Computed values

tetragonal TiS2 [P42/mnm] by LDA+U -> volume per atom 19.1 Å³ per atom; vs observed: TiS2 (C2/m): volume = 39.12 Å³/atom (diffraction)
tetragonal V3Ni2 [I4/mmm] by r²SCAN+rVV10 -> volume per atom 11.8 Å³ per atom
Gd3InO [P-4m2] by SevenNet-l3i5 (machine-learned potential) -> volume per atom 22.8 Å³ per atom
rhombohedral C5Ge2Si3 [R3m] by DFT (LDA) -> volume per atom 11.0 Å³ per atom
orthorhombic TaRh2 [Cmcm] by SevenNet-l3i5 (machine-learned potential) -> volume per atom 15.4 Å³ per atom
monoclinic Hf2Ta3NbC4 [C2] by DFT (r2SCAN) -> volume per atom 13.7 Å³ per atom
rhombohedral NaRhTe2 [R-3m] by DFT (r2SCAN) -> volume per atom 25.4 Å³ per atom
HfZrNiS4 [Cm], +1% biaxial strain in the (001) plane by PET-OMat-S+D3(BJ) (machine-learned potential) -> volume per atom 18.6 Å³ per atom
tetragonal BaCuAlSi2 [I-4m2], uniaxial [001] strain of +1.6% by DFT (LDA) -> volume per atom 18.9 Å³ per atom
orthorhombic B5N3PAs [Imm2] by DFT-PBEsol -> volume per atom 8.2 Å³ per atom
tetragonal TaS4 [P4/mcc] by PET-OMAD-S (machine-learned potential) -> volume per atom 18.1 Å³ per atom
triclinic Sr4ZrPb3O12 [P-1] by CHGNet 0.3.0 (machine-learned potential) -> volume per atom 15.1 Å³ per atom
hexagonal K2Ag2SeTe [P-6m2] by AM05 -> volume per atom 28.9 Å³ per atom
rhombohedral GeBiTe3 [R-3], uniaxial [1-100] strain of +1.5% by HSE06+D3(BJ) -> volume per atom 31.4 Å³ per atom
trigonal HfSnSSe3 [P3m1], P = 4 GPa by PET-OMat-S+D3(BJ) (machine-learned potential) -> volume per atom 22.1 Å³ per atom
orthorhombic Y2PtP [Amm2] by hybrid DFT (HSE06) -> volume per atom 21.5 Å³ per atom
cubic CrFe4Co [F-43m] by DFT (r2SCAN) -> volume per atom 12.5 Å³ per atom
orthorhombic CsCuSe [Cmcm], uniaxial [100] strain of -1.2% by PBE0+SOC -> volume per atom 37.4 Å³ per atom
alpha-GaTe, uniaxial [010] strain of +3% by rVV10 -> volume per atom 31.7 Å³ per atom; vs observed: unstrained GaTe (C2/m): volume = 29.94 Å³/atom (diffraction)
orthorhombic CaPtGeSi2 [Fmm2] by optB88-vdW -> volume per atom 18.9 Å³ per atom
tetragonal Ba3Lu2O7 [I4/mmm], +2% biaxial strain parallel to (110) by DFT (r2SCAN) -> volume per atom 17.1 Å³ per atom
orthorhombic ZrPtPdAu [Pmmm] by DFT-PBEsol -> volume per atom 16.6 Å³ per atom
orthorhombic Sc2Co2MnFeGe4 [C222] by DFT-PBEsol (remark: not the ground state) -> volume per atom 14.6 Å³ per atom
tetragonal Zr3GeO8 [I-42m] by DFT (r2SCAN) -> volume per atom 11.0 Å³ per atom; vs observed: volume = 10.91 Å³/atom (diffraction)
trigonal Sr2NH [P-3m1] by DFT (r2SCAN) -> volume per atom 19.8 Å³ per atom
monoclinic Ti4Co7Ni [P2/m], P = 10 GPa by CHGNet 0.3.0 (machine-learned potential) -> volume per atom 11.7 Å³ per atom
rhombohedral RuSi [R-3m] by DFT (LDA) -> volume per atom 12.1 Å³ per atom
trigonal MgMn3Se3Te [P3m1] by DFT (r2SCAN) (remark: not the ground state) -> volume per atom 27.5 Å³ per atom
tetragonal Ba2ScO3Cl [P4/nmm] by r²SCAN+D3(BJ)-ATM -> volume per atom 18.6 Å³ per atom
Ti3V3Mo2WCo3 [Imm2] by SevenNet-0 (machine-learned potential) -> volume per atom 13.9 Å³ per atom
rock-salt TlBr [Fm-3m] by DFT (r2SCAN) -> volume per atom 37.4 Å³ per atom; vs observed: TlBr (Pm-3m): volume = 31.52 Å³/atom (diffraction)
D019 WIr3 by hybrid DFT (HSE06) -> volume per atom 14.2 Å³ per atom; vs observed: volume = 14.35 Å³/atom (diffraction)